DFT results

Zn2Cd2STe3 [Cm, monoclinic] by PET-OMat-S (machine-learned potential) -> average volume per atom 30.5 Å³/atom
CuBeS2 [P-4m2, tetragonal] by MACE-MPA-0 (machine-learned potential) -> average volume per atom 16.3 Å³/atom
Pd2Pt7 [P-31m, trigonal] by DFT-r2SCAN -> average volume per atom 15.2 Å³/atom
Cu3Ag4 [C2/m, monoclinic] by SevenNet-0 (machine-learned potential) -> average volume per atom 15.4 Å³/atom
W4NbTa [P-1, triclinic] by r²SCAN+rVV10 -> average volume per atom 16.4 Å³/atom
Sn2CuSr [Cmcm, orthorhombic] by PET-OMat-S (machine-learned potential) -> average volume per atom 26.1 Å³/atom [experiment: volume = 25.24 Å³/atom (diffraction)]
Nb4VMn5 [P4/mmm] by PET-OMat-S (machine-learned potential) -> average volume per atom 14.0 Å³/atom
K2SiAsP [Ima2, orthorhombic] by MACE-MPA-0+D3(BJ) (machine-learned potential) -> average volume per atom 27.4 Å³/atom
Mo4Cr9 [R-3m] by DFT-HSE06 -> average volume per atom 12.6 Å³/atom
Cs2GeBr6 [Fm-3m] by DFT-HSE06 -> average volume per atom 36.9 Å³/atom
Ni2Ta2GeSi [Pmc21, orthorhombic] by DFT-r2SCAN -> average volume per atom 13.6 Å³/atom
K2Se5 (potassium pentaselenide) [C2/m, monoclinic] by DFT-PBEsol -> average volume per atom 27.7 Å³/atom
InAgSeSO8 [Cm, monoclinic] by DFT-r2SCAN -> average volume per atom 14.0 Å³/atom
Ga3BN2As2 [P1, triclinic] by PET-OMat-S (machine-learned potential) -> average volume per atom 15.1 Å³/atom
ZnIrTaMg [F-43m, cubic] by r²SCAN+SOC -> average volume per atom 15.5 Å³/atom
Y6As4PBi [C2/m] by DFT-r2SCAN -> average volume per atom 25.5 Å³/atom
CrB-type nickel monoboride by SevenNet-l3i5 (machine-learned potential) -> average volume per atom 8.0 Å³/atom [experiment: volume = 8.02 Å³/atom (diffraction)]
HfPdCu [I4mm] by PET-MAD-S 1.6 (machine-learned potential) -> average volume per atom 16.0 Å³/atom
Po2Bi2S [R-3m, rhombohedral] by rev-vdW-DF2 -> average volume per atom 32.9 Å³/atom
KO3I [P21/m, monoclinic] by DFT-PBEsol -> average volume per atom 18.9 Å³/atom [experiment: KO3I (P1): volume = 17.78 Å³/atom (diffraction)]
La3Si2C2 [I4/mmm, tetragonal] by vdW-DF3-opt1 -> average volume per atom 21.0 Å³/atom
GaRu2Sc2Hf [I4/mmm, tetragonal] by DFT-r2SCAN -> average volume per atom 17.2 Å³/atom
TiZr2Al4O12 [R-3, rhombohedral] by DFT-PBEsol -> average volume per atom 10.1 Å³/atom
Zn4Co4ZrHf3 [Cm, monoclinic] by DFT-r2SCAN -> average volume per atom 14.9 Å³/atom
Zr2GaSe4 [P2/m] by PET-OMat-S (machine-learned potential) -> average volume per atom 26.9 Å³/atom
AlGa4La [Cmcm, orthorhombic] by SevenNet-0 (machine-learned potential) -> average volume per atom 20.4 Å³/atom
GaFe5 [Cmmm, orthorhombic] by MACE-MPA-0 (machine-learned potential) -> average volume per atom 12.2 Å³/atom
Ta2TiHfGe2 [I4mm, tetragonal] by BEEF-vdW -> average volume per atom 18.0 Å³/atom
CaNiSnGe2 [Fmm2] by SevenNet-l3i5 (machine-learned potential) -> average volume per atom 20.5 Å³/atom
Al2Rb2SeS3 [Pm, monoclinic] by DFT-PBEsol -> average volume per atom 31.8 Å³/atom
In4Cu4BiSb3 [P-43m] by DFT-PBEsol -> average volume per atom 22.0 Å³/atom
GaMnInF6 [P312, trigonal] by DFT-PBEsol -> average volume per atom 16.3 Å³/atom